Calculated properties

At the r2SCAN level, ordered MgSe₀.₂₅Te₀.₇₅ in R3m (-2.4% biaxial strain parallel to (0001)) shows a mean atomic volume of 30.9 Å³/atom.
At the WC level, Nb₂CrFe in Fm-3m (remark: doubtful) shows a mean carrier speed at the Fermi energy of 2.773 10⁵ m/s.
According to EAM (force field), TaCo₂Al in Fm-3m (uniaxial strain ∥ [110]: -2.25%, transverse dimensions constant) has a strain energy of 4.495 meV/atom and a tension-positive uniaxial stress of -4.819 GPa.
At the PBEsol level, MgMoO₄ in Cmcm shows a direction-averaged hole mass mh (harmonic mean) of 1.372 m_0, a modulus of rigidity (Hill average) of 40.29 GPa, an E_Hill of 98.84 GPa, a ν (Hill average) of 0.227 and a vL (polycrystal) of 5.418 km/s.
According to r2SCAN, NiBi₂ in C2/m has a lowest optical-branch frequency at the BZ center (negative for an imaginary mode) of 51.84 cm^-1.
According to r2SCAN, RbMoTeO6 in P312 (-1% uniaxial strain along [0001]) has a cell parameter a of 5.334 angstrom, a c lattice constant of 6.120 angstrom, a volumetric mass density of 4.461 g cm⁻³, a mean nearest-neighbour (NN) spacing of 2.060 angstrom, a shortest bond length from O to its first coordination sphere of 1.948 angstrom and a largest O–ligand distance in the first coordination shell of 1.977 angstrom.
At the PBEsol level, CdP₂ in Pna2₁ shows a mean atomic volume of 22.8 Å³/atom. Experimentally, CdP2 (Pna21) has a volume of 23.07 Å³/atom (diffraction).
At the HSE06 level, InGaBAlP₄ in Pm (-1.2% axial strain in the [001] direction) shows a calculated E_gap of 1.26 eV.